Simulation summary

Experimentally, unstrained MnF2 (rutile, P42/mnm) has an ordered moment of 5 μB (for Mn).
Task: estimate the PW91 result for rutile MnF2 (space group P42/mnm) (+2.4% biaxial strain in the (001) plane) (remark: not the ground state).
Answer: largest local magnetic moment (spin contribution) 4.694 Bohr magnetons, total energy per atom referenced to zero strain 5.376 meV/atom and half-trace of the in-plane stress tensor (compression negative) 2.591 GPa

In experiments on EuTe (Fm-3m), the ordered moment is 6.94 μB (NaCl type, for Eu, extrapolated to 0 K).
Q: What does RPBE+U give for cubic EuTe (europium telluride) (space group Fm-3m)?
A: The largest local magnetic moment (spin contribution) is 6.867 Bohr magnetons.

In experiments on MnSeO4 (α, NiSO4 type, Cmcm), the ordered moment is 4.76 μB (for Mn, 5 K, neutron diffraction).
Q: What does SCAN give for orthorhombic MnSeO4 (manganese selenate) (space group Cmcm) (spins ferromagnetic)?
A: The largest local magnetic moment (spin contribution) is 4.545 Bohr magnetons.

When unstrained NiO (rhombohedral, R-3m) is measured, the ordered moment is 2 μB (for Ni, neutron diffraction).
Q: What does WC give for rhombohedral NiO (nickel oxide) (space group R-3m) (-1.2% biaxial strain in the (11-20) plane)?
A: The largest local magnetic moment (spin contribution) is 1.288 Bohr magnetons.

Task: estimate the r2SCAN result for orthorhombic RbNiBiF6 (space group Imma).
Answer: largest local magnetic moment (spin contribution) 1.750 Bohr magnetons

Q: What does PBE+U give for Ca2PdVO5 (space group P-1)?
A: The largest local magnetic moment (spin contribution) is 1.010 Bohr magnetons.

Task: estimate the PBE result for tetragonal BaCoAgIn2 (space group I4mm) (remark: doubtful).
Answer: largest local magnetic moment (spin contribution) 0.747 Bohr magnetons

Q: What does r2SCAN give for rhombohedral CoSnO3 (cobalt metastannate) (space group R-3) (remark: not the ground state)?
A: The largest local magnetic moment (spin contribution) is 2.678 Bohr magnetons.

Task: estimate the PBEsol result for a sheet of MnPO3 (remark: not the ground state).
Answer: largest local magnetic moment (spin contribution) 4.469 Bohr magnetons

Q: What does r2SCAN give for orthorhombic AgInV2O6 (space group Cmcm)?
A: The largest local magnetic moment (spin contribution) is 1.050 Bohr magnetons.

Q: What does LDA give for orthorhombic ordered MnSe0.75Te0.25 (space group Pmm2) (-2.4% uniaxial strain along [100])?
A: The largest local magnetic moment (spin contribution) is 3.863 Bohr magnetons.

Q: What does PBEsol give for tetragonal RbFeF4 (rubidium tetrafluoroferrate(III)) (space group P4/mmm) (+1% biaxial strain in the (001) plane) (remark: doubtful: the result may have an error that comes from the set-up or the analysis)?
A: The largest local magnetic moment (spin contribution) is 3.748 Bohr magnetons.

Q: What does PBEsol give for trigonal Gd2CF2 (space group P-3m1)?
A: The largest local magnetic moment (spin contribution) is 6.788 Bohr magnetons.

In the lab, Fe2O3 (α, corundum, R-3c) shows an ordered moment of 5 μB (for Fe, approximate, neutron diffraction).
Q: What does r2SCAN give for hematite (ferric oxide) (spins ferromagnetic)?
A: The largest local magnetic moment (spin contribution) is 4.183 Bohr magnetons.

Experimentally, MnGa2O4 (spinel, Fd-3m) has an ordered moment of 3.6 μB (for Mn, Mn2+ on tetrahedral A sites, neutron diffraction).
Q: What does PBEsol give for cubic MnGa2O4 (manganese gallate) (space group Fd-3m) (-3% uniaxial strain along [110])?
A: The largest local magnetic moment (spin contribution) is 4.325 Bohr magnetons, the total energy per atom referenced to zero strain is 5.799 meV/atom and the σ (uniaxial, tension positive) is -5.644 GPa.

Experimentally, CdCr2S4 (normal cubic spinel, Fd-3m) has an ordered moment of 3 μB (single crystal, for Cr, 2 K, SQUID magnetometry).
Q: What does HSE06 give for spinel cadmium chromium sulfide (spins ferromagnetic)?
A: The largest local magnetic moment (spin contribution) is 3.077 Bohr magnetons.

Task: estimate the PBE+U result for monoclinic Li4Mn3NiO8 (space group C2/m).
Answer: largest local magnetic moment (spin contribution) 3.860 Bohr magnetons

Q: What does PBE give for KCrAs2S7 (space group C2)?
A: The largest local magnetic moment (spin contribution) is 2.544 Bohr magnetons.

Q: What does PBE+U give for orthorhombic Cr2FeF9 (space group Cmcm)?
A: The largest local magnetic moment (spin contribution) is 4.430 Bohr magnetons.

Q: What does PBE give for rhombohedral MgCoTi2O6 (space group R3) (+1.2% uniaxial strain along [1-100])?
A: The largest local magnetic moment (spin contribution) is 2.488 Bohr magnetons, the total energy per atom referenced to zero strain is 0.864 meV/atom and the σ (uniaxial, tension positive) is 2.504 GPa.

Q: What does PBEsol give for rhombohedral Bi2FeAlO6 (space group R-3) (+1% biaxial strain in the (0001) plane)?
A: The largest local magnetic moment (spin contribution) is 3.940 Bohr magnetons.

Q: What does PBE give for NbMoO5 (space group Amm2) (+2% biaxial strain in the (010) plane) (remark: doubtful)?
A: The largest local magnetic moment (spin contribution) is 0.001 Bohr magnetons.

Task: estimate the r2SCAN result for hexagonal CsNiP3O9 (space group P-6c2).
Answer: largest local magnetic moment (spin contribution) 1.770 Bohr magnetons

Task: estimate the LDA result for B-phase vanadium dioxide (remark: doubtful: differences from other cells or methods may come from unequal k-meshes, smearings or other settings).
Answer: largest local magnetic moment (spin contribution) 0.758 Bohr magnetons